- NaMnO2 (space group P-1), neutral vacancy on the manganese sublattice (V_{Mn}), 32-atom cell: WC calculated largest gap near E_F 0.485 eV, calculated occupied-unoccupied gap 0.000 eV
- Ga3PAs2 (space group P6_3mc), zinc at the gallium position (Zn_{Ga}) (next to 4 As), 1 in 18: revPBE+D3 calculated largest gap near E_F 0.803 eV, calculated occupied-unoccupied gap 0.000 eV
- MgCdHg3S5 (space group Imm2): hybrid DFT (HSE06) calculated largest gap near E_F 1.347 eV, calculated occupied-unoccupied gap 1.347 eV
- 4H-SnS2, chlorine at the sulfur position (Cl_{S}) (site 2 of 2), 1 in 16: DFT-LDA calculated largest gap near E_F 0.821 eV, calculated occupied-unoccupied gap 0.000 eV; vs experiment: undoped SnS2 (4-layer polytype, P63mc): band gap 2.22 eV (optical absorption)
- InGaO3 (space group R32), fluorine at the oxygen position (F_{O}) (next to 2 Ga), 1 in 24: DFT (PBEsol) calculated largest gap near E_F 1.411 eV, calculated occupied-unoccupied gap 0.000 eV; vs experiment: undoped InGaO3 (β-Ga2O3 type, C2/m): band gap 3.3 eV (approximate)
- BaTiSi3O9 (space group P-6c2), neutral interstitial hydrogen atom (H_{i}), 28-atom cell: r²SCANh calculated largest gap near E_F 3.748 eV, total spin moment per cell 1 μ_B, largest local spin magnetic moment μ_spin 0.770 μ_B
- HfO2 (space group Pca2_1): HSE06@PBE calculated largest gap near E_F 6.226 eV, calculated occupied-unoccupied gap 6.226 eV; vs experiment: HfO2 (amorphous): band gap 5.7 eV (electron energy loss spectroscopy)
- spinel Sn3N4 (space group Fd-3m), neutral Sn vacancy (4-fold site), 28-atom cell: hybrid DFT (HSE06) calculated largest gap near E_F 0.664 eV, calculated occupied-unoccupied gap 0.000 eV, total spin moment per cell 4 μ_B, largest local spin magnetic moment μ_spin 0.617 μ_B; vs experiment: undoped Sn3N4 (γ, spinel, Fd-3m): band gap 1.55 eV
- m-ZrO2, neutral vacancy on the zirconium sublattice (V_{Zr}), 24-atom cell: DFT (PBEsol) calculated largest gap near E_F 3.291 eV, calculated occupied-unoccupied gap 0.000 eV; vs experiment: undoped ZrO2 (P21/c): band gap 5.5 eV
- ordered Bi2S1.5Te1.5, arsenic at the sulfur position (As_{S}) (3-fold site) in a sheet, 1 in 6: DFT (PBE) calculated largest gap near E_F 0.709 eV, calculated occupied-unoccupied gap 0.000 eV
- ordered Si0.5Ge2.5N4 (space group Pm), neutral vacancy on the germanium sublattice (V_{Ge}) (site 4 of 5), 28-atom cell: DFT (PBE) calculated largest gap near E_F 1.758 eV, calculated occupied-unoccupied gap 0.000 eV
- ScAl3O6 (space group R3): r²SCAN+rVV10 calculated largest gap near E_F 5.822 eV, calculated occupied-unoccupied gap 5.822 eV